Calculated properties

When FePt<sub>5</sub> (P4/mmm) (spin-parallel state) is calculated with AM05, the density of states within about 0.4 eV of the Fermi level is 1.216 states/eV per atom, the spin polarisation near the Fermi level is -0.01 % and the largest spin moment on one atom is 2.848 μB.
When Ta<sub>4</sub>Se<sub>3</sub>S<sub>5</sub> (R3m) is calculated with HSE06+D3(BJ), the density of states within about 0.4 eV of the Fermi level is 0.374 states/eV per atom.
When Mo2WMn6Si3 (C2/m) is calculated with AM05, the density of states within about 0.4 eV of the Fermi level is 0.592 states/eV per atom.
We ran AM05 on Sr<sub>3</sub>RuS<sub>6</sub> (R-3c) (remark: doubtful: the average over energy may be far from the value at the Fermi level itself, and can even change the other way) and found that its density of states within about 0.4 eV of the Fermi level is 0.743 states/eV per atom.
We ran PBEsol on Cu<sub>4</sub>SnPbS<sub>4</sub>Se<sub>2</sub> (Cm) (lattice parameters set to Cu<sub>4</sub>PbGeS<sub>4</sub>Se<sub>2</sub> values) and found that its density of states within about 0.4 eV of the Fermi level is 0.345 states/eV per atom.
We ran vdW-DF2 on Hf<sub>4</sub>Fe<sub>4</sub>Cu<sub>2</sub>Rh<sub>2</sub>AlIn<sub>3</sub> (Fmm2) (+1% (001) biaxial strain) and found that its density of states within about 0.4 eV of the Fermi level is 0.587 states/eV per atom and its spin polarisation near the Fermi level is 9.42 %.
We ran OFR2 on Ir<sub>3</sub>Co (Imm2) (spin-parallel state) and found that its density of states within about 0.4 eV of the Fermi level is 1.058 states/eV per atom, its spin polarisation near the Fermi level is -5.41 % and its largest spin moment on one atom is 1.931 μB.
We ran PBEsol on ScHfCoZn (P4mm) (spins ferromagnetic) and found that its density of states within about 0.4 eV of the Fermi level is 0.766 states/eV per atom and its spin polarisation near the Fermi level is -3.56 %.
We ran PBEsol on HfTi<sub>2</sub>Si<sub>3</sub> (C2) and found that its density of states within about 0.4 eV of the Fermi level is 0.413 states/eV per atom.
We ran LDA on PbRuO<sub>3</sub> (Pnma) and found that its density of states within about 0.4 eV of the Fermi level is 0.756 states/eV per atom, its spin polarisation near the Fermi level is -3.66 % and its largest spin moment on one atom is 0.301 μB.
We ran LDA on Ti<sub>6</sub>TeS (Pm) and found that its density of states within about 0.4 eV of the Fermi level is 0.923 states/eV per atom.
When HfTa2Pt2S10 (C2/m) (at 1.5 GPa) is calculated with LDA, the density of states within about 0.4 eV of the Fermi level is 0.297 states/eV per atom.
When Fe13Ir3 (P4/mmm) is calculated with PBEsol, the density of states within about 0.4 eV of the Fermi level is 0.858 states/eV per atom, the spin polarisation near the Fermi level is 8.17 % and the largest spin moment on one atom is 2.636 μB.
We ran r2SCAN+D3(BJ)-ATM on Sc<sub>6</sub>As<sub>4</sub>TeS (C2/m) and found that its density of states within about 0.4 eV of the Fermi level is 0.340 states/eV per atom.
When Li7Mg5Ni4Ag2 (Cm) (-1% biaxial strain in the (001) plane) is calculated with r2SCAN, the density of states within about 0.4 eV of the Fermi level is 0.391 states/eV per atom, the energy relative to the unstrained cell is 1.022 meV/atom and the mean in-plane stress, positive in tension is -1.076 GPa.
We ran HISS on V7Pd9 (I4/mmm) (on the lattice of Mn7Pd9) and found that its density of states within about 0.4 eV of the Fermi level is 0.523 states/eV per atom.
When Sn<sub>2</sub>C<sub>9</sub>Si<sub>5</sub> (R3m) is calculated with r2SCAN (remark: doubtful), the density of states within about 0.4 eV of the Fermi level is 0.122 states/eV per atom.
When Sr<sub>4</sub>TiRuO<sub>8</sub> (Cmmm) is calculated with PBEsol, the density of states within about 0.4 eV of the Fermi level is 0.268 states/eV per atom, the spin polarisation near the Fermi level is -84.87 % and the largest spin moment on one atom is 1.331 μB.
We ran r2SCAN on FeTi<sub>2</sub>S<sub>4</sub> (Fd-3m) and found that its density of states within about 0.4 eV of the Fermi level is 0.700 states/eV per atom, its spin polarisation near the Fermi level is 26.24 % and its largest spin moment on one atom is 2.837 μB.
When Ta<sub>2</sub>P<sub>2</sub>SO (P-1) is calculated with r2SCAN, the density of states within about 0.4 eV of the Fermi level is 0.307 states/eV per atom.
When URe2 (Cmcm) (+3% biaxial strain in the (001) plane, other dimensions held) is calculated with HSE12s, the density of states within about 0.4 eV of the Fermi level is 0.793 states/eV per atom.
We ran LDA on ScFeGe (I4/mmm) (spins ferromagnetic) and found that its density of states within about 0.4 eV of the Fermi level is 0.644 states/eV per atom and its largest spin moment on one atom is 0.000 μB. When ScFeGe (P-62m) is measured, the ordered moment is 0.53 μB (for Fe, at 4 K, by neutron diffraction, on a single crystal).
When TiMo<sub>2</sub>TaS<sub>8</sub> (P-6m2) is calculated with LDA, the density of states within about 0.4 eV of the Fermi level is 0.315 states/eV per atom.
We ran MN12-SX on γ-Cu<sub>9</sub>In<sub>4</sub> and found that its density of states within about 0.4 eV of the Fermi level is 0.148 states/eV per atom.